First-principles data

compound & space group & system & theory & remark & result & experiment \\
\hline
Pb2SeTe & #1 & Pb_Se^0 (site 2 of 3), 24-site supercell & PBE0 & doubtful: the run may have ended in a false, metastable or unconverged electronic or spin state & calculated largest energy gap near the Fermi level 0.222 eV; calculated ε(lowest unoccupied) − ε(highest occupied) 0.000 eV; net spin magnetization integrated over the cell 0.000 μ_B; highest spin magnetic moment among all atomic sites 0.000 μ_B & undoped PbSe0.5Te0.5 (alloy, Fm-3m): band gap 0.3 eV (300 K, optical gap) \\
ZnCdC2O6 & #148 & V_C^0, supercell size: 40 atoms, reference: pure elements & PBEsol+D3(BJ) & doubtful: it includes the strain energy of another functional's geometry & formation energy E_f 9.69 eV & - \\